formula, symmetry, system, method, remark, result, measured
C8H8OSe2, P-1, at 0.5 GPa, DD-r²SCANH, -, calculated smallest direct gap 3.650 eV, -
hexagonal AgGa3PdRhY3, P-6, uniaxial strain ε = -0.75% along [11-20], r²SCAN, -, lattice constant a 7.348 Å; lattice constant c 3.829 Å; density 7.391 g/cm³; mean distance to the nearest neighbour 2.757 Å; shortest distance from Pd to its first shell of neighbours 2.797 Å; longest distance from Pd to its first shell of neighbours 2.903 Å, -
Al2CuAgO4, P-6m2, -, GGA-PBEsol, -, formation energy -2.1 eV per atom, -
CdI2-type S2Si, -, -, MACE-MPA-0+D3(BJ) (machine-learned potential), -, volume 18 Å³ per atom, S2Si (I-42d): volume 21.34 Å³/atom (diffraction)
tetragonal BaO4Ru, I41/amd, -, r²SCANh, -, magnetic moment 0.0 μB per atom, -
monoclinic C3NbTa2V, Cm, -, PET-OMat-S (machine-learned potential), -, shear modulus (Hill average) 135.2 GPa; Young's modulus (Hill average) 339.8 GPa; Poisson's ratio (Hill average) 0.257; longitudinal speed of sound in a polycrystal 6.238 km/s; transverse speed of sound in a polycrystal 3.568 km/s; elastic Debye temperature 514.0 K, -
CrAg2, I4/mmm, -, rev-vdW-DF2, doubtful: it includes the strain energy of another functional's geometry, formation energy 0.4 eV per atom, -
Nb6Ti7, R-3m, -, GGA-PBEsol, -, density of states within about 0.4 eV of the Fermi level 1.494 states/eV per atom, -
pyrochlore Mo2O7Y2, -, "(001)-plane biaxial strain: +2%, cell clamped out of plane", GGA-PBEsol, -, magnetic moment 0.4 μB per atom, -
trigonal Mg5S4Te2Zn, P3m1, -, GGA-PBEsol, without LO-TO splitting, highest zone-center phonon 385 cm⁻¹, -
Co5Ga4Al, P4/mmm, -, MS-B86bl, "doubtful: the average over energy may be far from the value at the Fermi level itself, and can even change the other way", density of states within about 0.2 eV of the Fermi level 0.563 states/eV per atom, -
tetragonal Hg3Lu2Y, P4/mmm, -, GGA-PBEsol, -, density of states within about 0.2 eV of the Fermi level 0.875 states/eV per atom, -
SiSn, I-4, +1.6% biaxial strain in the (001) plane, evGW@r²SCAN, -, calculated smallest direct gap 1.338 eV, -
tetragonal Ca2O6ScTa, P4/mmm, -, r²SCAN, -, formation energy -3.4 eV per atom, -
orthorhombic BeHgS5Zn3, Imm2, -, r²SCAN, -, formation energy -0.8 eV per atom, -
tetragonal Au6CuV, P4/mmm, -, MACE-MPA-0 (machine-learned potential), -, bulk modulus 128 GPa, -
rhombohedral Ge3Nb2Ti2, R-3m, -, r²SCAN, -, density of states within about 0.2 eV of the Fermi level 0.351 states/eV per atom, -
orthorhombic Co2FeNi2Pt, Amm2, "Amm2 configuration, 71% heteroatomic pairs", OFR2, -, magnetic moment 1.3 μB per atom, -
monoclinic Mo4S3Te5, Cm, -, r²SCAN+rVV10, -, shortest distance from Te to its first shell of neighbours 2.697 Å; longest distance from Te to its first shell of neighbours 2.737 Å, -
orthorhombic C3H20N4O10, Fmm2, at 4 GPa, PBEsol+D3, -, electron effective mass 1.73 electron masses, -
monoclinic C3H6Se, P21/c, -, DD-r²SCANH, -, calculated band gap 5.8 eV, -
Sr5Ag, P4/mmm, +2% biaxial strain in the (100) plane, r²SCAN, -, lattice constant c 17.02 Å; density 3.143 g/cm³; mean distance to the nearest neighbour 3.761 Å; shortest distance from Sr to its first shell of neighbours 3.460 Å; longest distance from Sr to its first shell of neighbours 4.430 Å; strain normal to the (100) plane -0.674 %, -
tetragonal Al5As4Sb, I-4, -, MS2, doubtful: it includes the strain energy of another functional's geometry, formation energy -0.5 eV per atom, -
LuMnOTe2, C2/m, -, GGA-PBEsol, -, magnetic moment 0.8 μB per atom, -